First-principles data

The (110) surface of RhLiNa₂H₆ in Fm-3m, #225 (7.6-Å-thick slab) was studied in LAK, where its IP equals 5.74 eV. The (100) surface of SnCrO₄ in I-4m2, #119 (7.6-Å-thick slab) was studied in r2SCAN, where its IP equals 5.84 eV. The (010) surface of Ga₂S₂Te in Cc, #9 (10.4-Å-thick slab) was studied in HSEsol, where its IP equals 6.05 eV. A sheet of Y2O2BrI in P4mm (1 layer) was studied in MS0 (remark: doubtful), where its IP equals 6.45 eV. The (010) surface of Bi₂S₂Se in Immm, #71 (8.3-Å-thick slab) was studied in TM, where its IP equals 5.29 eV. The (100) surface of Pb₂AgClBr₄ in C2/m, #12 (11.9-Å-thick slab) was studied in r2SCAN, where its IP equals 6.69 eV. Within HSE06, a two-dimensional structure of GeBi₂S₄ in R-3m, #166 (thickness of 2 layers) is found to have an IP of 6.41 eV. Within HSE06, a neutral V_S center (site 3 of 4) in a sheet of ZrHf₂S₄Se₂ (supercell size: 27 atoms) (remark: doubtful) is found to have an IP of 4.99 eV. The (11-20) surface of SrAs in P-6m2, #187 (14.4-Å-thick slab) was studied in HSE06 (remark: doubtful: this k-mesh is coarse for a metal), where its IP equals 2.70 eV. Within LDA, a thin film exposing the (110) face of Ga₂Cs₂As₂O (approximately 8 Å thick, indexed in the unit cell of the ordered structure) is found to have an IP of 3.30 eV. A two-dimensional structure of ordered W₀.₅Mo₀.₅S₁.₅Te₀.₅ in Pm, #6 (1 monolayer) was studied in r2SCAN+D3(BJ) (remark: doubtful), where its IP equals 5.06 eV. Within HSE06, a Se_S center in a sheet of ZrS₂ (zirconium(IV) sulfide) (3.12% Se substitution) is found to have an IP of 7.06 eV. The (100) surface of CdSe (cadmium(II) selenide) in Pmmn, #59 (10.8-Å-thick slab) was studied in PBEsol, where its IP equals 5.79 eV. Measurements on CdSe (P63mc) find an ionisation energy of 6.6 eV (photoemission threshold). Within MS0, a two-dimensional structure of In₂S₂Se is found to have an IP of 6.81 eV. Within PBEsol, the (001) surface of NiWO₄ (nickel(II) tungstate) in P2₁/c, #14 (10.0-Å-thick slab) is found to have an IP of 6.19 eV. A two-dimensional structure of Sn₂ZrSSe₅ in Cm, #8 (thickness of 2 layers) was studied in HSE12s (remark: doubtful), where its IP equals 6.59 eV.